DFT results

| crystal | space group | method | remark | result | lab value |
|---|---|---|---|---|---|
| Hg2Na2O2ICl | Pmma | GGA-PBE | - | crystal density 5.32 g/cm3; energy relative to the most stable decomposition products 62 meV per atom; crystal binding energy relative to isolated atoms 2.38 eV/atom | - |
| Rb2K4O3 | Cmcm | r²SCAN | - | formation energy -1.1 eV/atom | - |
| Zr2Te | P4/nmm | r2SCAN+D4 | - | formation energy -0.7 eV/atom | - |
| MoP3S2 | R-3m | r2SCAN+rVV10 | - | volume 20 Å^3/atom | - |
| WRb2F6 | P-3m1 | r2SCAN+U | - | formation energy -3.0 eV/atom | - |
| KCu4S3 | P63/mmc | r²SCAN | - | formation energy -0.5 eV/atom | - |
| GdKSiS4 | P2_1 | r²SCAN | the magnetic order is undecided | site magnetic moment (max.) 6.98 μ_B; magnetization 0.00 T; E(lowest non-FM order) − E(FM) 0.0 meV per magnetic atom | - |
| KSnAs | R3m | HSEsol | - | computed bandgap energy 1.0 eV | KSnAs (P63mc): band gap 0.65 eV (powder, diffuse reflectance) |